Q: What does optB88-vdW give for Hf₃PO (No. 63) (keeping the Hf₃PN lattice)?
A: The density of states within about 0.2 eV of the Fermi energy is 0.534 states/eV per atom.

Task: estimate the PBEsol result for MnFeCo₃Ni₃ (No. 99) (under biaxial strain of +2.4% in the (001) plane).
Answer: net magnetization 1.40 μB/atom

Q: What does WC give for MgGa₂Se₂S₂ (No. 5) (keeping the MgAl₂Se₂S₂ lattice)?
A: The electron band mass is 0.18 m_0.

Q: What does HSE06 give for Fe₃Sn (No. 194)?
A: The density of states within about 0.2 eV of the Fermi energy is 0.285 states/eV per atom, the spin polarization ratio near the Fermi energy is -17.24 % and the maximum spin magnetic moment on a single atom is 2.957 Bohr magnetons.
In experiments on it, the ordered moment is 2.27 μB (D0_19, for Fe, 77 K).

Q: What does r2SCAN give for Nb₂WSi₃C₆ (No. 156) (under uniaxial strain of +2% in the [11̄00] direction)?
A: The density of states within about 0.4 eV of the Fermi energy is 0.260 states/eV per atom, the strain energy is 4.436 meV per atom and the uniaxial stress σ (positive in tension) is 5.969 GPa.

Q: What does PBEsol give for Ni2AuIn (Pm-3m)?
A: The mean atomic volume is 14.2 Å^3/atom.

Q: What does PBEsol give for LaCuAg₃Si₂ (No. 38)?
A: The a is 4.156 Å, the cell length b is 4.258 Å, the length of lattice vector c is 13.96 Å, the theoretical density is 7.826 g/cc and the mean NN distance is 2.568 Å.

Q: What does r2SCAN give for CaRh₂O₆ (No. 162)?
A: The net magnetization is 0.44 μB/atom.

Task: estimate the rev-vdW-DF2 result for Re₂MoTe₆ (No. 187).
Answer: mean atomic volume 26.8 Å^3/atom

Task: estimate the MS0 result for Zn₆Sn (No. 166) (keeping the Ag₆Sn lattice).
Answer: density of states within about 0.2 eV of the Fermi energy 0.363 states/eV per atom

Task: estimate the r2SCAN result for SrAg2SiS3Se (P1).
Answer: hole effective mass (harmonic mean over directions) 0.406 m_0

Task: estimate the PET-OMat-S (machine-learned potential) result for Ru₃CoCu₆Al₂ (No. 8) (under uniaxial strain of +4.5% in the [010] direction).
Answer: strain energy 3.414 meV per atom and uniaxial stress σ (positive in tension) 2.657 GPa

Q: What does PBEsol give for K₂PbAs₂ (No. 72)?
A: The isotropic shear modulus μ (Hill approximation) is 4.85 GPa, the Young's modulus E in the Hill approximation is 13.41 GPa, the Poisson's ratio from the Hill-averaged bulk and shear moduli is 0.381, the isotropic aggregate VP is 2.471 km/s and the transverse sound velocity vt of the polycrystalline aggregate is 1.082 km/s.

Task: estimate the rMS-RPBEl result for Fe₃AlGe₂ (No. 191) (nonmagnetic calculation) (remark: doubtful: it includes the strain energy of another functional's geometry).
Answer: total energy with respect to the ferromagnetically initialised solution 434.4 meV per Fe atom

Task: estimate the PET-OMAD-S (machine-learned potential) result for Y₃Ga₂SiGe (No. 8).
Answer: formation energy from the elements -0.79 eV per atom

Task: estimate the mBEEF result for Ba₂CoB₂O₆ (No. 166) (under biaxial strain of +1.2% in the (0001) plane).
Answer: net magnetization 0.27 μB/atom

Task: estimate the PBEsol result for Lu₃AlO₆ (No. 36) (under biaxial strain of +3.6% in the (100) plane) (remark: doubtful).
Answer: hole effective mass (harmonic mean over directions) 1.435 m_0

Task: estimate the mTASK result for Li₂BeSi (No. 216).
Answer: hole effective mass (harmonic mean over directions) 0.126 m_0

Q: What does LDA give for Sc₂Fe₃Ir (No. 166) (moments aligned in the same direction)?
A: The mean atomic volume is 13.7 Å^3/atom.

Q: What does HSE06+D3 give for Ga₈Se₅S₃ (No. 156) (at p = 2 GPa)?
A: The theoretical direct band gap is 2.026 eV.

Q: What does r2SCAN give for CsBe₄As₃ (No. 123)?
A: The second-order elastic constant C33 is 79.19 GPa, the second-order elastic constant C44 is 32.72 GPa, the Poisson's ratio from the Hill-averaged bulk and shear moduli is 0.203, the isotropic aggregate VP is 4.788 km/s, the transverse sound velocity vt of the polycrystalline aggregate is 2.924 km/s and the ΘD (elastic) is 360.7 K.

Task: estimate the HSE06 result for BiAsO₄ (No. 88).
Answer: theoretical density 7.606 g/cc, mean NN distance 1.822 Å, a 5.100 Å, length of lattice vector c 11.68 Å and average of the 4 shortest interatomic distances from the As site 1.703 Å
In experiments on BiAsO4 (I41/a), the density is 7.64 g/cm³ (tetrarooseveltite, scheelite type, from X-ray cell) and a = 5.08, c = 11.7 Å (tetragonal).

Task: estimate the r2SCAN+rVV10 result for C12H12Br12 (P-1) (remark: doubtful).
Answer: electron band mass 1.84 m_0

Task: estimate the PBEsol+DMFT result for Ni₃Sn (No. 194).
Answer: largest screened d-shell local moment in the paramagnetic phase 0.091 Bohr magnetons, largest instantaneous d-electron local moment 0.985 Bohr magnetons and quasi-particle mass in units of the bare band mass 1.513

Task: estimate the LAK result for Hf3Si2GeN8 (Cm) (at 10 GPa) (remark: doubtful).
Answer: hole effective mass (harmonic mean over directions) 0.782 m_0

Task: estimate the PET-MAD-S 1.6+D3(BJ) (machine-learned potential) result for C₇H₃F₂N (No. 11).
Answer: mean atomic volume 11.5 Å^3/atom
In experiments on it, the volume is 11.80 Å³/atom (172 K, diffraction).

Q: What does PBEsol give for Zr₆O₃N (No. 155) (ordering with R32 symmetry, 0% of pairs unlike)?
A: The density of states within about 0.4 eV of the Fermi energy is 0.412 states/eV per atom and the energy difference ΔE with respect to the R3 ordered configuration is -0.626 meV per atom.

Q: What does v2-sregTM give for Ag₂Sc₂Te₃Se (No. 7) (keeping the Ag₂In₂Te₃Se lattice)?
A: The theoretical direct band gap is 1.804 eV.

Task: estimate the r2SCAN result for TiGe₂ (No. 139) (keeping the WGe₂ lattice).
Answer: mean NN distance 2.686 Å and average of the 10 shortest interatomic distances from the Ti site 2.714 Å

Task: estimate the SevenNet-0 (machine-learned potential) result for TiNb₃Pd₁₂ (No. 164).
Answer: formation energy from the elements -0.49 eV per atom

Q: What does r2SCAN+rVV10 give for V₄SeTe₇ (No. 156)?
A: The formation energy from the elements is -0.45 eV per atom.

Q: What does LDA give for Sr₂Rh₂GeSi (No. 99) (under biaxial strain of -3% in the (001) plane) (remark: doubtful: it relaxed to a cell whose proportions differ from the given one's by over 8%)?
A: The strain energy is 16.64 meV per atom and the mean in-plane stress σ∥ (positive = tensile) is -4.303 GPa.